Computed values

Compound  Symmetry  System  Method  Remark  Result  measured
Bi  Pmma  started as Pmma  PBEsol  -  lattice constant a 6.342 Å; lattice constant b 3.221 Å; lattice constant c 3.255 Å; density 10.44 g/cm³; mean distance to the nearest neighbour 3.216 Å; shortest distance from Bi to another atom 3.216 Å  Bi (R-3m): density = 9.747 g/cm³ (at STP)
monoclinic Pd$_3$HgCd$_3$Sn  Pm  +2% biaxial strain in the (100) plane  PBE  doubtful  longest distance from Pd to its first shell of neighbours 3.432 Å  -
monoclinic ordered Y$_2$Ga$_{0.5}$Al$_{0.5}$Sb$_3$  Pm  -  PET-OMat-S (machine-learned potential)  without LO-TO splitting  highest zone-center phonon frequency 302 cm-1  -
rhombohedral ReAg$_2$Cl$_6$  R-3  -  rVV10  not the ground state; doubtful  mean electron effective mass 1.28 m_e  -
hexagonal NbMoCo$_6$  P-6m2  -3.6% uniaxial strain along [11-20], other dimensions held  PBE  doubtful  density of states within about 0.2 eV of the Fermi level 0.870 states/eV per atom; largest spin moment on one atom 0.359 μB  -
Ga4PAs3  R3m  -  HSE06  -  calculated band gap 1.64 eV  Ga4PAs3 (alloy, F-43m): band gap = 1.72 eV (film, photoluminescence)
orthorhombic ordered Mg$_{0.8}$Hg$_{0.2}$O  Immm  -  SevenNet-l3i5+D3(BJ) (machine-learned potential)  -  volume 10.6 Å³/atom  -
monoclinic Sr$_2$V$_6$O$_{13}$  Cm  -  PBE+U  -  largest spin moment on one atom 1.810 μB  -
tetragonal Fe$_2$Co$_3$Pt$_3$  P4mm  -  EAM (force field)  -  elastic constant C44 99.25 GPa; Poisson's ratio (Hill average) 0.373; longitudinal speed of sound in a polycrystal 4.266 km/s; transverse speed of sound in a polycrystal 1.919 km/s; elastic Debye temperature 278.5 K  -
monoclinic YInGa$_2$N$_4$  P2/m  -  PET-MAD-S 1.6 (machine-learned potential)  -  lowest optical phonon at the zone centre (negative if imaginary) 92.54 cm⁻¹  -
CdI2-type HfSe$_2$  -  -  r2SCAN+rVV10  -  volume 25.2 Å³/atom  -
tetragonal ordered Li$_3$SeCl$_{0.5}$I$_{0.5}$  P4/mmm  -  HSE06@PBE  -  calculated band gap 4.19 eV  -
trigonal Mn$_2$CoO$_3$  P-3m1  -  rigid-ion Morse (force field)  doubtful: it relaxed to a cell whose proportions differ from the given one's by over 8%  volume 10.5 Å³/atom  -
trigonal In$_5$AlN$_6$  P3m1  +0.75% biaxial strain in the (0001) plane  GFN1-xTB (tight binding)  -  energy relative to the unstrained cell 0.776 meV/atom; mean in-plane stress, positive in tension 0.985 GPa  -
perovskite KZnF$_3$  Pm-3m  +1% uniaxial strain along [001]  PBE+D3  doubtful  hole mass (harmonic mean over directions) 1.124 m_e  -
tetragonal NaO$_4$I  I4$_1$/a  +1.2% uniaxial strain along [110]  CHGNet 0.3.0 (machine-learned potential)  -  volume 14.5 Å³/atom  unstrained NaO4I (I41/a): volume = 14.18 Å³/atom (diffraction)
Ta2O5  Cmmm  +2% biaxial strain in the (100) plane, other dimensions held  HSE06@PBE  -  calculated smallest direct gap 4.410 eV  unstrained Ta2O5 (Amm2): band gap = 4.0 eV (powder, diffuse reflectance)
rock-salt SrTe  Fm-3m  -  PBEsol  -  volume 36.2 Å³/atom  -
TiHgCs$_2$F$_6$  Fm$\bar{3}$m  3 GPa  HSE06  -  calculated band gap 2.58 eV  -
monoclinic NaLi$_2$Bi$_3$S$_6$  C2/m  -1.5% biaxial strain in the (010) plane  MACE-MPA-0 (machine-learned potential)  -  volume 22.3 Å³/atom  -
tetrataenite (FeNi)  -  +2% biaxial strain in the (001) plane  PBEsol  -  strain normal to the (001) plane -1.982 %  -
cubic CdPd  Pm-3m  -  SevenNet-l3i5 (machine-learned potential)  -  elastic constant C11 96.78 GPa; elastic constant C12 111.1 GPa; elastic constant C44 36.03 GPa  -
cubic Be$_9$Hf$_6$Ni$_8$Ga$_6$  Fm-3m  -  PBE  -  formation energy -0.47 eV/atom  -
tetragonal Ag$_3$CuNi$_2$Sn$_2$  P-4m2  -0.8% biaxial strain in the (001) plane  BLYP  doubtful: it relaxed to a cell whose proportions differ from the given one's by over 8%  volume 17.5 Å³/atom  -